Calculated properties

Calculations on monoclinic RuCo2NiSi8 (space group Cm) (at p = 8 GPa) with LDA yield a DOS within ~0.4 eV of E_F of 0.332 states/eV per atom.

Calculations on orthorhombic HfZr2SnO8 (space group Amm2) with HSE06@PBE yield a computed E_g^dir of 4.649 eV.

With EAM (force field), we obtain for monoclinic CoAgCu2 (space group C2/m) (under biaxial strain of +3% in the (001) plane) a mean atomic volume of 13.4 Å^3/atom.

Calculations on CsCl-type LiAg with r²SCAN yield a bulk elastic modulus of 44 GPa.

With LDA, we obtain for InS (space group P-6m2) (+3% biaxial strain in the (0001) plane, other dimensions held) (remark: without LO-TO splitting) an ω_max(Γ) of 277 cm-1. Measurements on unstrained InS (Pnnm) find a highest zone-centre phonon of 317.6 cm⁻¹ (single crystal, 300 K, Raman scattering).

Calculations on tetragonal WCoSi4 (space group P4/mmm) with r²SCAN yield a mean atomic volume of 13.9 Å^3/atom.

Calculations on PbSi4C2Ge3 (space group R3m) with rev-vdW-DF2 yield a mean atomic volume of 17.6 Å^3/atom.

With PBEsol, we obtain for cubic cobalt ferrite (space group F-43m) (remark: doubtful: it includes the strain energy of another functional's geometry) a formation enthalpy of -1.05 eV atom⁻¹. Experimentally, CoFe2O4 (Fd-3m) has a formation enthalpy of -1089 kJ/mol (298 K, Kubaschewski's thermochemical tables).

With LDA, we obtain for SbAlO3 (space group P4mm) (on the lattice of SbFeO3) an orientationally averaged effective hole mass (harmonic average) of 0.551 m_e.

Calculations on monoclinic GaAl3O6 (space group Cm) with PBEsol yield an orientationally averaged effective hole mass (harmonic average) of 0.756 m_e.

Calculations on orthorhombic Nb3Ru2Al3 (space group Pmm2) with PBE yield a mean atomic volume of 15.8 Å^3/atom.

With WC, we obtain for tetragonal Ba2ScGaO4F2 (space group I4/mmm) (under biaxial strain of +1% in the (110) plane) (remark: doubtful) an orientationally averaged effective hole mass (harmonic average) of 1.099 m_e.